Computed values

Calculations on Rb2AuBi (space group Cmcm) with LC-ωPBE yield a calculated width of the largest electronic gap close to E<sub>F</sub> of 5.892 eV and a calculated energy separation between the highest filled and lowest empty states of 5.892 eV.
Calculations on I<sub>Br</sub> in rhombohedral RhTe<sub>6</sub>Br<sub>3</sub> (space group R-3c) (1 out of 12) with HSE06+D3(BJ) yield a calculated width of the largest electronic gap close to E<sub>F</sub> of 1.681 eV and a calculated energy separation between the highest filled and lowest empty states of 1.681 eV.
Calculations on a neutral As-on-Ga antisite (site 2 of 2) in Ga4Al3As7 (space group P1) (42-atom cell) with r²SCAN yield a calculated width of the largest electronic gap close to E<sub>F</sub> of 0.819 eV and a calculated energy separation between the highest filled and lowest empty states of 0.819 eV.
With HSE06+D3(BJ), we obtain for a neutral S vacancy (site 3 of 3) in TiSn3S6Se2 (space group P-3m1) (36-atom cell) (remark: doubtful) a calculated width of the largest electronic gap close to E<sub>F</sub> of 0.693 eV.
With M06-2X, we obtain for trigonal Cd<sub>2</sub>STe (space group P3m1) a calculated width of the largest electronic gap close to E<sub>F</sub> of 3.110 eV and a calculated energy separation between the highest filled and lowest empty states of 3.110 eV.
Calculations on neutral F<sub>i</sub> in monoclinic AgRhF<sub>4</sub> (space group P2<sub>1</sub>/c) (24-site supercell) with HSE yield a calculated width of the largest electronic gap close to E<sub>F</sub> of 2.129 eV and a calculated energy separation between the highest filled and lowest empty states of 0.000 eV.
Calculations on RbCdInCl6 (space group P312) with HSE yield a calculated width of the largest electronic gap close to E<sub>F</sub> of 5.007 eV and a calculated energy separation between the highest filled and lowest empty states of 5.007 eV.
Experimentally, undoped SnS2 (P-3m1) has a band gap of 2.14 eV (300 K, optical absorption). Calculations on Pd<sub>Sn</sub> in tetragonal SnS<sub>2</sub> (space group I4<sub>1</sub>/amd) (1 out of 8) with DD-r²SCANH yield a calculated width of the largest electronic gap close to E<sub>F</sub> of 2.060 eV and a calculated energy separation between the highest filled and lowest empty states of 2.060 eV.